AM05 run on trigonal W5Mo4 [P-3m1] finished: cell volume per atom = 15.5 Å^3/atom
PET-OMAD-S (machine-learned potential) run on cubic Pt3Nb [Pm-3m] finished: cell volume per atom = 15.4 Å^3/atom; vs expt.: Pt3Nb (P21/m): volume 15.35 Å³/atom (diffraction)
r2SCAN+SOC run on orthorhombic ordered Ba2Sb0.25As0.75 [Amm2] finished: cell volume per atom = 39.6 Å^3/atom
r2SCAN run on tetragonal ordered Mg0.5Cd0.5S [I-42d] finished: cell volume per atom = 24.0 Å^3/atom
r2SCAN run on Mg2CdZnSe4 [P-4m2] finished: cell volume per atom = 26.0 Å^3/atom
r2SCAN+SOC run on tetragonal AlCuAg2 [P4/mmm] finished: cell volume per atom = 15.1 Å^3/atom
r2SCAN+rVV10 run on rhombohedral ZnPb3S3Te [R3m] finished: cell volume per atom = 28.1 Å^3/atom
MACE-MPA-0+D3(BJ) (machine-learned potential) run on CdZn3O4 [R-3m] finished: cell volume per atom = 10.7 Å^3/atom
PBEsol run on tetragonal MnRb2I4 [I4/mmm] finished: cell volume per atom = 40.9 Å^3/atom
r2SCAN run on NbVW2 [Fm-3m] finished: cell volume per atom = 15.7 Å^3/atom
PET-OMat-S (machine-learned potential) run on V4Nb3 [I4/mmm] finished: cell volume per atom = 15.6 Å^3/atom
r2SCAN+D3(BJ) run on trigonal Zr3SSe3Te2 [P3m1] finished: cell volume per atom = 26.8 Å^3/atom
GFN1-xTB (tight binding) run on Al3P2As [P63mc] finished: cell volume per atom = 21.4 Å^3/atom
AM05 run on tetragonal NaRbS [P4/nmm] finished: cell volume per atom = 28.0 Å^3/atom; vs expt.: volume 27.78 Å³/atom (diffraction)
MACE-MPA-0 (machine-learned potential) run on monoclinic In3MgBa2 [Cm], at 1 GPa finished: cell volume per atom = 32.1 Å^3/atom
r2SCAN+D3(BJ) run on Ti2Sn3S7Se3 [P3m1] finished: cell volume per atom = 22.4 Å^3/atom
r2SCAN run on hexagonal Bi2ZnCdRb2 [P-6m2] finished: cell volume per atom = 38.4 Å^3/atom
r2SCAN run on monoclinic CdZnMg4O6 [C2/m] finished: cell volume per atom = 10.0 Å^3/atom
mBEEF run on cubic AlNiFeTi [F-43m], biaxially strained by +4.5% in the (001) plane finished: cell volume per atom = 12.9 Å^3/atom
PET-MAD-S 1.6 (machine-learned potential) run on α-tin [Fd-3m] finished: cell volume per atom = 35.6 Å^3/atom; vs expt.: volume 34.19 Å³/atom (diffraction)
PBEsol run on trigonal Al2BP3 [P3m1], uniaxial strain ε = +2% along [0001] finished: cell volume per atom = 17.7 Å^3/atom
HSE06 run on monoclinic ordered Sn0.125Si0.875 [Cm] finished: cell volume per atom = 21.7 Å^3/atom
rev-vdW-DF2+U run on Zn2PbGeP4 [I-4] finished: cell volume per atom = 22.2 Å^3/atom
TM run on tetragonal Au2Mn [I4/mmm] finished: cell volume per atom = 16.1 Å^3/atom
PBEsol run on In2Ti2O7 [C2/m], -1% biaxial strain in the (001) plane finished: cell volume per atom = 13.5 Å^3/atom
LDA run on tetragonal BiYO2I2 [P4mm], biaxially strained by +3% in the (001) plane finished: cell volume per atom = 23.4 Å^3/atom
r2SCAN run on Ir5Co [P4/mmm] finished: cell volume per atom = 13.7 Å^3/atom
HSE06 run on orthorhombic PtMo3Nb4 [Pmmm] finished: cell volume per atom = 16.5 Å^3/atom
MACE-MPA-0 (machine-learned potential) run on tetragonal AlAu2Mg [P4/mmm] finished: cell volume per atom = 17.0 Å^3/atom
LDA run on antiperovskite AlCo3C finished: cell volume per atom = 9.8 Å^3/atom
PBEsol run on rhombohedral ordered GaAs0.8Sb0.2 [R3m], at 6 GPa finished: cell volume per atom = 22.0 Å^3/atom
OFR2 run on tetragonal Ga2AgSc [P4/mmm] finished: cell volume per atom = 17.1 Å^3/atom